DFT results

According to PBEsol, the (001) face of rock salt magnesium sulfide (15.5 Å thick) has an electron affinity of 2.72 eV.
At the rev-vdW-DF2 level, a nanosheet of orthorhombic SnGeSeTe (Pmc2_1, #26) (layer count 3) (remark: doubtful) shows an electron affinity of 3.75 eV.
According to WC, a (100) film of HfO2 (about 12 Å thick) has an electron affinity of 3.94 eV.
According to r²SCAN+rVV10, a nanosheet of monoclinic ordered W0.5Mo0.5Te2 (Cm, #8) (layer count 2) (remark: doubtful) has an electron affinity of 3.88 eV.
At the PBE level, the (110) face of orthorhombic tridymite (silica) (C222_1, #20) (4.4 Å thick) shows an electron affinity of 2.20 eV. Measurements on SiO2 (phase not stated) find an electron affinity of 0.9 eV.
According to HSE06@PBE, a nanosheet of 2H-WSSe (number of layers: 1) (remark: doubtful) has an electron affinity of 3.00 eV.
According to LDA, the (11-20) surface of SnGeTe2 (C2/m) (8.6 Å film) has an electron affinity of 4.10 eV.
According to LDA, a nanosheet of tetragonal cadmium chloride (P-4m2, #115) (layer count 2) has an electron affinity of 4.42 eV.
According to PBE, a (0001) film of CaMg2Sb2 (about 8 Å thick, with Zn for the outermost Mg) has an electron affinity of 4.77 eV.
According to vdW-DF-C09, the (001) face of baddeleyite-type TaNO (10.3 Å thick) has an electron affinity of 5.05 eV.
At the r2SCAN level, the (110) face of aluminum arsenide (12.2 Å thick) shows an electron affinity of 4.27 eV. As measured, AlAs (F-43m) has an electron affinity of 3.5 eV (approximate value).
According to HSE06@PBE, a nanosheet of tungsten disulfide has an electron affinity of 3.39 eV.
At the r2SCAN level, the (11-20) face of trigonal CdHgSeTe (P3m1, #156) (4.5 Å thick) shows an electron affinity of 3.60 eV.
At the HSEsol level, an arsenic substitutional on selenium (site 2 of 2) in a sheet of Al6Te2SSe3 (1 out of 9) (remark: doubtful) shows an electron affinity of 4.95 eV.
At the HSE06 level, the (010) face of monoclinic Ge2BiSbTe5 (Cm, #8) (9.2 Å thick) (remark: doubtful: differences from other cells or methods may come from unequal k-meshes, smearings or other settings) shows an electron affinity of 4.55 eV.
According to HSE03, the (100) face of tetragonal TiSnO4 (I-4m2, #119) (5.7 Å thick) has an electron affinity of 3.70 eV.
At the optB88-vdW level, a nanosheet of monoclinic Hf2SnS6 (C2/m, #12) (layer count 2) shows an electron affinity of 6.00 eV.
According to HSE06@PBE, the (11-20) face of rhombohedral GaInO3 (R3c, #161) (7.9 Å thick) has an electron affinity of 5.26 eV.
According to PBE, the (11-20) face of rhombohedral ordered CdS0.5Se0.5 (R-3m, #166) (7.9 Å thick) has an electron affinity of 4.92 eV.
At the PBE+D3 level, the (100) face of orthorhombic ordered Cs0.5Rb0.5O (Imm2, #44) (8.4 Å thick) shows an electron affinity of 0.94 eV.
At the HSE06 level, the (001) face of tetragonal silver pertechnetate (I4_1/a, #88) (11.1 Å thick) shows an electron affinity of 5.63 eV.
At the WC level, the (010) face of monoclinic ordered Ga0.75Al0.25N (Cm, #8) (6.4 Å thick) shows an electron affinity of 3.87 eV.
At the r2SCAN level, the (11-20) face of rhombohedral GaBNP (R3m, #160) (9.6 Å thick) shows an electron affinity of 4.09 eV.
At the PBEsol level, a (10-10) thin film of lithium chloride (about 14 Å thick, with iodine in place of the outermost chlorine) shows an electron affinity of 2.33 eV.
At the PBEsol level, the (10-10) face of wurtzite mercury telluride (4.0 Å thick) shows an electron affinity of 4.03 eV. In the lab, HgTe (F-43m) shows an electron affinity of 5.5 eV.
At the HSE06@PBE level, the (110) face of chalcopyrite silver indium sulfide (I-42d, #122) (6.3 Å thick) shows an electron affinity of 4.19 eV.
According to PBEsol, a sheet of Al6TeS2Se3 (remark: doubtful) has an electron affinity of 3.88 eV.
At the PBEsol+D3(BJ) level, a nanosheet of ε-indium monoselenide (P-6m2, #187) (number of layers: 1) shows an electron affinity of 4.43 eV. In the lab, InSe (layered, R3m) shows an electron affinity of 4.45 eV (few layers).
According to PBE, the (111) face of cuprite (copper(I) oxide) (5.0 Å thick) has an electron affinity of 4.49 eV. Measurements on Cu2O (cuprite, Pn-3m) find an electron affinity of 3.3 eV (approximate).
At the LDA level, a neutral selenium vacancy in a sheet of ordered GaSe0.5S0.5 (32 atoms per supercell) shows an electron affinity of 4.74 eV.
According to PBE, the (11-20) surface of ferroelectric LiNbO3 (R3c) (7.7 Å film) has an electron affinity of 4.36 eV. In experiments on LiNbO3 (R3c), the electron affinity is 1.5 eV.
According to PBEsol, the (11-20) surface of CdZnSeTe (R3m) (8.6 Å film) has an electron affinity of 3.99 eV.